crystal & space group & system & functional & remark & result & experiment \\
\hline
TiSi2C3 & P3m1 & -3% uniaxial strain along [0001], other dimensions held & HSE06 hybrid DFT & - & theoretical bandgap energy 2.13 eV & - \\
AlInBeSe4 & I-4 & - & DFT (PBEsol) & - & lowest ω_opt(Γ) (< 0 if imaginary) 77.75 cm⁻¹; mean electronic dielectric constant ε∞ 7.186; directionally averaged lattice thermal conductivity κL at room temperature 6.778 W/(m·K); lattice thermal conductivity perpendicular to the c axis at room temperature 6.760 W/(m·K); lattice contribution to the c-axis thermal conductivity at room temperature 6.815 W/(m·K); mean phonon thermal conductivity κph at room temperature, excluding phonon-isotope scattering 6.939 W/(m·K) & - \\
CdI2-type silicon disulfide & P-3m1 & +0.5% uniaxial strain along [11-20] & r²SCAN+D3(BJ) & without LO-TO splitting & highest Γ-point phonon frequency 577 cm⁻¹ & unstrained SiS2 (bulk chain structure of edge-sharing tetrahedra, Ibam): highest zone-centre phonon 630 cm⁻¹ (Raman) \\
GaLiSeS & I2_12_12_1 & - & DFT-LDA & - & E_form -1.00 eV per atom & - \\
SrTeF6 & C2/m & - & SevenNet-l3i5 (machine-learned potential) & doubtful & lowest ω_opt(Γ) (< 0 if imaginary) 36.60 cm⁻¹ & - \\
In6BAs7 & R3m & - & r2SCAN meta-GGA & - & lowest ω_opt(Γ) (< 0 if imaginary) 26.26 cm⁻¹ & - \\
V2Ta2CN & P3m1 & on the lattice of Ta2Nb2CN & r2SCAN meta-GGA & - & room-temperature resistivity 43.6 uOhm cm & - \\
Sr2NiCuAs2 & P-6m2 & on the lattice of Sr2NiCuP2 & r2SCAN meta-GGA & doubtful: two programs disagree under PBEsol & intraband plasma frequency ωp (E ∥ c) 0.135 eV; (ρλ)_c 19620 10⁻¹⁶ Ω m² & - \\
MgGeN2 (magnesium germanium nitride) & P3m1 & -2% uniaxial strain along [0001] & r2SCAN meta-GGA & - & volume per atom 11.8 A^3/atom & - \\
KNa2Ag3SbP & R3m & - & DFT (PBEsol) & - & me* 0.21 m_0 & - \\
PbNi2Sc & Fm-3m & - & DFT (PBEsol) & - & elastic tensor component C44 65.28 GPa; isotropic Poisson ratio (VRH) 0.346; vL (polycrystal) 4.368 km s⁻¹; polycrystalline shear wave velocity 2.121 km s⁻¹; Debye temperature from elastic constants 285.2 K & - \\
OsO2 & P42/mnm & - & DFT (PBEsol) & doubtful: the average over energy may be far from the value at the Fermi level itself, and can even change the other way & mean density of states in a window of roughly ±0.2 eV centred on EF 0.511 states/eV per atom & - \\
RhClIBr & C2 & - & HSE06+D3 & - & calculated density 5.098 g/cc; mean distance to the closest neighbouring atom 2.451 Å; lattice parameter along the a axis 6.463 Å; unit-cell parameter b 10.85 Å; cell length c 6.666 Å; conventional unit-cell parameter β 105.9 degrees & - \\
ScGeSbTe4 & R3m & - & r²SCAN+SOC & doubtful: it includes the strain energy of another functional's geometry & E_form -0.54 eV per atom & - \\
SiGe3Te4I4 & P1 & - & BEEF-vdW & - & theoretical bandgap energy 0.25 eV & - \\
TiYSb & P4/nmm & - & PET-MAD-S 1.6 (machine-learned potential) & - & lowest ω_opt(Γ) (< 0 if imaginary) 86.36 cm⁻¹ & - \\
AsAt3 & R-3 & at 3 GPa & r²SCAN+D3(BJ) & - & volume per atom 35.2 A^3/atom & - \\
SnAuAgLi2S4 & I222 & - & PET-OMAD-S+D3(BJ) (machine-learned potential) & doubtful: it relaxed to a cell whose proportions differ from the given one's by over 8% & E_form -0.50 eV per atom & - \\
Al2In3N3P2 & Cm & - & r²SCAN+D3(BJ)-ATM & - & volume per atom 16.6 A^3/atom & - \\
GaCoBa2 & R3m & - & DFT (PBEsol) & - & mean density of states in a window of roughly ±0.2 eV centred on EF 1.167 states/eV per atom & - \\
Pt3WMo2Nb6 & Immm & - & r2SCAN meta-GGA & - & E_form -0.22 eV per atom & - \\
Al2NiTi & P4/mmm & - & DFT (PBEsol) & - & Debye temperature from elastic constants 564.7 K & - \\
Mg2Sc2Ag3 & R-3m & - & r2SCAN meta-GGA & - & room-temperature resistivity 27.9 uOhm cm & - \\
NbTlBa2O6 & Fm-3m & - & DFT (PBEsol) & - & isotropic Poisson ratio (VRH) 0.307; vL (polycrystal) 5.473 km s⁻¹; polycrystalline shear wave velocity 2.888 km s⁻¹; Debye temperature from elastic constants 391.7 K & - \\